Computed values

We ran TPSSh on GeAsSe (Pnna) (+4.5% uniaxial strain along [100]) and found that its calculated E$_g$ (direct) is 2.134 eV.

We ran MS2 on rock-salt YN (Fm-3m) (-0.75% uniaxial strain along [001]) and found that its calculated E$_g$ (direct) is 0.772 eV. As measured, unstrained YN (Fm-3m) has a smallest direct gap of 1.45 eV (powder, optical absorption edge).

When Cd$_5$MgSe$_4$Te$_2$ (P3m1, No. 156) is calculated with DFT-PBEsol, the calculated E$_g$ (direct) is 0.165 eV.

When Bi3GaS3Te3 (Pm) (+1.2% biaxial strain in the (001) plane) is calculated with DFT-HSE06, the calculated E$_g$ (direct) is 1.206 eV and the median optical transition energy E$_{med}$ is 3.504 eV.

We ran DFT-PBEsol on Gd2S3-type O$_3$Y$_2$ and found that its calculated E$_g$ (direct) is 2.673 eV. Experimentally, O3Y2 (cubic, Ia-3) has a band gap of 5.6 eV.

We ran DFT (LDA) on ScInTe3 (Cmc21) and found that its calculated E$_g$ (direct) is 0.448 eV.

When GeSb$_2$Te$_4$ (R3m, No. 160) (+2.4% [11$\bar{2}$0] uniaxial strain) is calculated with rev-vdW-DF2, the calculated E$_g$ (direct) is 0.244 eV.

When C12H12F12 (P-1) is calculated with optPBE-vdW, the calculated E$_g$ (direct) is 6.471 eV.